Computed values

Q: What does r2SCAN give for cubic Ni<sub>3</sub>SnN (Pm-3m, no. 221)?
A: The bulk elastic modulus is 195 GPa.

Q: What does r2SCAN+U give for monoclinic ferric oxide (C2/m, no. 12)?
A: The bulk elastic modulus is 163 GPa.
In experiments on Fe2O3 (hematite, R-3c), the bulk modulus is 206.6 GPa (298 K, adiabatic).

Task: estimate the r2SCAN+U result for Li6MnO4 (Pnma).
Answer: bulk elastic modulus 89 GPa

Task: estimate the r2SCAN result for rhombohedral LuThO<sub>3</sub>F (R-3m, no. 166).
Answer: bulk elastic modulus 176 GPa

Q: What does r2SCAN+U+rVV10 give for orthorhombic ZnMnGeO<sub>4</sub> (Pnma, no. 62)?
A: The bulk elastic modulus is 133 GPa.

Task: estimate the r2SCAN result for monoclinic MgReN<sub>3</sub> (Cc, no. 9).
Answer: bulk elastic modulus 71 GPa

Task: estimate the r2SCAN result for monoclinic gallium oxide.
Answer: bulk elastic modulus 182 GPa
Experimentally, Ga2O3 (C2/m) has a bulk modulus of 202 GPa (β).

Task: estimate the r2SCAN result for rhombohedral Rh<sub>6</sub>SbTe<sub>15</sub> (R3, no. 146).
Answer: bulk elastic modulus 68 GPa

Task: estimate the r2SCAN result for monoclinic Hf<sub>3</sub>PtC<sub>2</sub> (C2/m, no. 12).
Answer: bulk elastic modulus 200 GPa

Task: estimate the r2SCAN+rVV10 result for rhombohedral CaSn<sub>2</sub>As<sub>2</sub> (R-3m, no. 166).
Answer: bulk elastic modulus 50 GPa

Task: estimate the r2SCAN result for rhombohedral Ti<sub>5</sub>Mn<sub>4</sub> (R-3, no. 148).
Answer: bulk elastic modulus 67 GPa

Q: What does r2SCAN+D4 give for trigonal Ge<sub>2</sub>Sb<sub>4</sub>Te<sub>3</sub> (P-3m1, no. 164)?
A: The bulk elastic modulus is 29 GPa.

Q: What does r2SCAN give for monoclinic Ba<sub>4</sub>Zn<sub>3</sub>Fe<sub>2</sub>Ge<sub>3</sub>O<sub>16</sub> (P2<sub>1</sub>, no. 4)?
A: The bulk elastic modulus is 75 GPa.

Task: estimate the r2SCAN+rVV10 result for GaO (Pnma).
Answer: bulk elastic modulus 102 GPa

Task: estimate the r2SCAN result for scheelite scandium phosphate.
Answer: bulk elastic modulus 188 GPa

Task: estimate the r2SCAN result for chernovite (yttrium arsenate).
Answer: bulk elastic modulus 140 GPa
Measurements on it find a bulk modulus of 142 GPa (zircon, powder, 300 K, high-pressure XRD).

Q: What does r2SCAN give for orthorhombic VMnC (Pmn2<sub>1</sub>, no. 31)?
A: The bulk elastic modulus is 152 GPa.

Q: What does r2SCAN give for hexagonal ZrMn<sub>2</sub>Be<sub>3</sub> (P6/mmm, no. 191)?
A: The bulk elastic modulus is 110 GPa.

Q: What does r2SCAN+U give for tetragonal Sr<sub>2</sub>Ca<sub>2</sub>Cu<sub>2</sub>Fe<sub>2</sub>O<sub>9</sub> (P4/mmm, no. 123)?
A: The bulk elastic modulus is 135 GPa.

Q: What does r2SCAN+rVV10 give for tetragonal Ba<sub>2</sub>As (I4/mmm, no. 139)?
A: The bulk elastic modulus is 29 GPa.

Q: What does r2SCAN give for Cs3SiTe3 (C2/m)?
A: The bulk elastic modulus is 13 GPa.

Task: estimate the r2SCAN result for Mo2FeBe2 (P4/mbm).
Answer: bulk elastic modulus 209 GPa

Task: estimate the r2SCAN result for hexagonal Ni<sub>4</sub>AlAs<sub>3</sub> (P-6m2, no. 187).
Answer: bulk elastic modulus 149 GPa

Task: estimate the PBEsol result for Ti2Fe2GaC3 (P63/mmc).
Answer: bulk elastic modulus 225 GPa